trigonal Ti3Os2Zn (P-3m1, no. 164), spin-orbit: if heavy by the Boltzmann equation for a metal (r2SCAN, scaled by Ziman's formula, with PBEsol's spin-orbit correction) => phonon-limited resistivity at 77 K by Ziman's formula in r2SCAN, with any correction for spin-orbit coupling 4.86 μΩ cm
ScTi3N4 (R-3m) by GGA-PBEsol => net moment 0.00 μB/atom
bazirite (BaZrSi3O9), (10-10)-oriented surface by r²SCAN (remark: may be polar) => surface energy 1.62 J/m2
Gd3YV4O16 (C222) by r²SCAN => density 5.18 g/cm³, energy above competing phases 1 meV/atom, cohesive energy 6.61 eV/atom
triclinic Tl3SiTe3 (P-1, no. 2) by r²SCAN => electronic permittivity by r2SCAN 11.25
orthorhombic Mg2GaSbN4 (Pmn2_1, no. 31) by HSE => lattice thermal conductivity along a at 300 K by the Boltzmann equation in HSE06 76.86 W/(m K), lattice thermal conductivity along b at 300 K by the Boltzmann equation in HSE06 50.40 W/(m K), lattice thermal conductivity along c at 300 K by the Boltzmann equation in HSE06 62.93 W/(m K), free path beyond which half of the heat is carried at 300 K by the Boltzmann equation in HSE06 335.7 nm, mean lattice thermal conductivity with one isotope of each element at 300 K by the Boltzmann equation in HSE06 66.41 W/(m K), share of the heat-carrying phonons' scattering that is by four-phonon collisions at 300 K by the Boltzmann equation in HSE06 2.5 %
tetragonal GaSiO3 (I4_1/a, no. 88) by r2SCAN+rVV10 => density 3.21 g/cm³, energy above competing phases 145 meV/atom, cohesive energy 5.65 eV/atom
orthorhombic Zr2CuSi4 (Cmcm, no. 63), (021)-oriented surface by r2SCAN+rVV10 => work function 4.64 eV
monoclinic Al2SnCl8 (C2/c, no. 15), (111)-oriented surface by r2SCAN+rVV10 => surface energy 0.14 J/m2
rhombohedral NaY2F7 (R-3m, no. 166) by r²SCAN => bulk modulus 65 GPa
K2AgRhCl6 (P-3m1) by r2SCAN+rVV10 with independent particles and HSE06's gap, at long wavelengths => long-wave birefringence by independent particles 0.030, long-wave refractive index by independent particles 1.84
MgTe (F-43m), temperature: 600, bands: hse06, carriers: electrons, doping: 19 by derived from AMSET without the carriers' screening of phonons (r2SCAN's bands fitted to HSE06's, with spin-orbit coupling), and from the phonons' Boltzmann equation (r2SCAN) => peak figure of merit with electrons at 600 K for the lattice scaled from 300 K 0.0424
trigonal SrBPO5 (P3_121, no. 152), (21-30)-oriented surface by r²SCAN => surface energy 0.83 J/m2
Sc3MgN (Pm-3m) by r²SCAN => shear modulus 61 GPa, Young's modulus 152 GPa
spinel CoCr2O4 (Fd-3m) by r2SCANh => volume 10.3 Å³/atom; vs lab value: volume 10.34 Å³/atom (diffraction)
orthorhombic Ba2YAlTe5 (Cmc2_1, no. 36) by r²SCAN => bulk modulus 30 GPa
NbPSe (Immm) by r²SCAN => volume 17.6 Å³/atom; vs lab value: volume 17.15 Å³/atom (diffraction)
orthorhombic Y2Ge3 (Immm, no. 71), (011)-oriented surface by r²SCAN => surface energy 0.83 J/m2
trigonal V10In6C (P-31m, no. 162) by r²SCAN (remark: the magnetic order is undecided) => net moment 0.08 μB/atom
tetragonal CaCuSeF (P4/nmm, no. 129) by r2SCAN+rVV10 => bulk modulus 78 GPa
trigonal HgGeTe (P3m1, no. 156) by r2SCAN+rVV10 => energy of formation 0.02 eV/atom
monoclinic ZrSe3 (P2_1/m, no. 11) by vdW-DF-cx => density 5.85 g/cm³, energy above competing phases -62 meV/atom, states at Fermi level 0.08 per eV per atom
monoclinic AgCdInPo3 (Cm, no. 8) by r2SCAN+rVV10 => density 7.19 g/cm³, energy above competing phases 49 meV/atom, cohesive energy 2.59 eV/atom, states at Fermi level 0.01 per eV per atom
trigonal Y3As2Te (P-3m1, no. 164) by r²SCAN => volume 26.2 Å³/atom
orthorhombic Fe11TiO16 (Pnnm, no. 58) by r2SCAN+U with independent particles and r2SCAN+U's gap, at long wavelengths => long-wave birefringence by independent particles 0.188, long-wave refractive index by independent particles 2.52
SrPtSb2 (Cmcm) by r2SCAN+rVV10 => bulk modulus 71 GPa
hexagonal YGaO3 (P63cm) by r²SCAN => density 5.58 g/cm³, energy above competing phases 38 meV/atom, cohesive energy 6.09 eV/atom
Zr3V3N (Fd-3m) by r2SCAN, from the optical spectrum => plasma energy of the free electrons 1.42 eV
monoclinic CuAlTeS (Cc, no. 9) by HSE => calculated least direct gap 2.51 eV, calculated band gap with spin-orbit coupling 2.45 eV, density 4.56 g/cm³, energy above competing phases 43 meV/atom
half-Heusler ScPtBi by r²SCAN => energy of formation -1.06 eV/atom
rhombohedral SrCaCd2O4 (R-3m, no. 166) by an independent-particle absorption spectrum (r2SCAN, shifted to HSE06's gap) => calculated height of the onset of absorption above the band gap 0.47 eV, birefringence at 589 nm 0.035, refractive index at 589 nm 2.06
kyawthuite (BiSbO4) by r2SCANh => calculated band gap 4.30 eV